{"compound": "Al7As5Sb2", "space_group": "No. 160", "method": "r2SCAN", "theoretical band gap [eV]": 0.83}
{"compound": "Ag2In2Se3S", "space_group": "Pm", "method": "MS0", "formation energy [eV per atom]": -0.36}
{"compound": "Mg3Cu2Ag3", "space_group": "No. 189", "method": "PBEsol", "lowest optical phonon at the zone centre (negative if imaginary) [cm⁻¹]": 67.54}
{"compound": "B2 NiMn", "space_group": "No. 221", "system": "under uniaxial strain of +4.5% in the [111] direction", "method": "r²SCAN-L", "density of states within about 0.2 eV of the Fermi level [states/eV per atom]": 0.708, "mean Fermi velocity [10⁵ m/s]": 3.476, "spin polarisation near the Fermi level [%]": -53.86, "largest spin moment on one atom [μB]": 3.734, "energy relative to the unstrained cell [meV/atom]": 16.72, "uniaxial stress, positive in tension [GPa]": 9.794}
{"compound": "InTeS", "space_group": "No. 63", "method": "WC", "density of states within about 0.2 eV of the Fermi level [states/eV per atom]": 0.249}
{"compound": "A15 V3Ge", "space_group": "No. 223", "system": "under uniaxial strain of -0.5% in the [001] direction", "observed": "unstrained V3Ge (Pm-3n): volume = 13.69 Å³/atom (diffraction)", "method": "rVV10", "volume [Å³ per atom]": 13.6}
{"compound": "SnGeSi2O8", "space_group": "No. 12", "method": "r2SCAN", "formation energy [eV per atom]": -2.27}
{"compound": "cubic calcium zirconium trioxide", "method": "PBEsol", "remark": "without LO-TO splitting", "highest zone-center phonon [cm⁻¹]": 612}
{"compound": "Sn2PtWS3Se5", "space_group": "No. 6", "method": "HISS+SOC", "theoretical band gap [eV]": 0.00}
{"compound": "Tl3In2Cl2Br3", "space_group": "Cm", "method": "HSE06", "lattice constant a [Å]": 15.57, "lattice constant b [Å]": 4.695, "lattice constant c [Å]": 11.49, "density [g/cm³]": 5.240, "mean distance to the nearest neighbour [Å]": 3.281, "β of the conventional cell [°]": 119.5}
{"compound": "Ni5Cu", "space_group": "No. 123", "system": "cell parameters taken from Ni5Ag", "method": "BLYP", "density of states within about 0.2 eV of the Fermi level [states/eV per atom]": 1.708, "spin polarisation near the Fermi level [%]": -76.76, "largest spin moment on one atom [μB]": 0.685}
{"compound": "ordered VSi0.75Ge0.25", "space_group": "No. 146", "method": "SCAN", "density of states within about 0.2 eV of the Fermi level [states/eV per atom]": 0.464}
{"compound": "CdZn4Se3Te2", "space_group": "Imm2", "method": "PBEsol", "hole mass (harmonic mean over directions) [m_e]": 0.183, "shear modulus (Hill average) [GPa]": 23.13, "Young's modulus (Hill average) [GPa]": 60.97, "Poisson's ratio (Hill average)": 0.318, "longitudinal speed of sound in a polycrystal [km/s]": 3.928}
{"compound": "Rb2SnZn2Te4", "space_group": "C2/m", "method": "PBEsol", "remark": "doubtful", "electron effective mass [electron masses]": 0.40}
{"compound": "CaCoMnGe2", "space_group": "No. 119", "method": "LDA", "volume [Å³ per atom]": 15.7}
{"compound": "Ti2NiAl3", "space_group": "P3m1", "method": "PBEsol", "remark": "without LO-TO splitting", "highest zone-center phonon [cm⁻¹]": 340}